DFT results

* CsCl-type RhIn (Pm-3m), -0.5% biaxial strain in the (110) plane: r2SCAN+rVV10 mean atomic volume 16.3 Å^3/atom; vs measured: unstrained RhIn (Pm-3m): volume 16.32 Å³/atom (diffraction)
* HgCu2SiSeTe3 (No. 9): DFT-r2SCAN mean atomic volume 27.0 Å^3/atom
* Mo2TiS2Se4 (No. 156): GFN1-xTB (tight binding) (remark: doubtful: it relaxed to a cell whose proportions differ from the given one's by over 8%) mean atomic volume 19.4 Å^3/atom
* Ac2ZnO4 (No. 139), biaxially strained by -0.5% in the (001) plane: DFT-HSE06 mean atomic volume 14.7 Å^3/atom
* TaSe5 (No. 63), pressurized to 1.5 GPa: rVV10 mean atomic volume 24.5 Å^3/atom
* Pd2As (No. 36), biaxially strained by -2.4% in the (001) plane: PET-MAD-S 1.6 (machine-learned potential) mean atomic volume 15.3 Å^3/atom; vs measured: unstrained Pd2As (Cmc21): volume 14.98 Å³/atom (diffraction)
* Y2Sn (P4/nmm): DFT-PBEsol mean atomic volume 27.9 Å^3/atom
* MgSr4Ba (No. 38): DFT-PBEsol mean atomic volume 47.0 Å^3/atom
* Cu2ScHfSi2 (No. 11): DFT-r2SCAN mean atomic volume 15.3 Å^3/atom
* AgSe (I4/m), +2.4% uniaxial strain along [001]: DFT-r2SCAN mean atomic volume 25.0 Å^3/atom
* ZnRhSi2 (Pmmn): PET-OMat-S (machine-learned potential) mean atomic volume 14.8 Å^3/atom
* W4S7Te (No. 156): rVV10 mean atomic volume 19.5 Å^3/atom
* rhombohedral Al4C3: DFT-PBEsol mean atomic volume 11.5 Å^3/atom; vs measured: volume 11.42 Å³/atom (diffraction)
* CuCoTi (No. 107): EAM (force field) (remark: doubtful: it relaxed to a cell whose proportions differ from the given one's by over 8%) mean atomic volume 13.4 Å^3/atom
* MoSnSe4 (No. 8), pressurized to 2 GPa: rev-vdW-DF2 mean atomic volume 22.2 Å^3/atom
* Cu2PdSc2 (No. 139): DFT-r2SCAN mean atomic volume 16.1 Å^3/atom
* AgLaSeSO8 (No. 156), biaxially strained by -2.4% in the (0001) plane: DFT-HSE06 mean atomic volume 15.6 Å^3/atom
* Al2RuRh4Cr (No. 123): DFT (LDA) mean atomic volume 13.0 Å^3/atom
* Ga4NAs2P (No. 160): PET-OMat-S (machine-learned potential) mean atomic volume 19.9 Å^3/atom
* ZnBAsO5 (No. 152): DFT-PBEsol mean atomic volume 10.3 Å^3/atom
* C5H5NTe3 (No. 2), pressurized to 1.5 GPa: rVV10 mean atomic volume 13.8 Å^3/atom
* LuSbO4 (I41/amd): DFT-HSE06 mean atomic volume 14.3 Å^3/atom
* ZnSiO3 (No. 155), biaxially strained by -1% in the (0001) plane: DFT-r2SCAN mean atomic volume 8.7 Å^3/atom; vs measured: unstrained ZnSiO3 (C2/c): volume 11.05 Å³/atom (diffraction)
* AlPt2 (No. 62), biaxially strained by +2.4% in the (010) plane: DFT-PBEsol mean atomic volume 14.7 Å^3/atom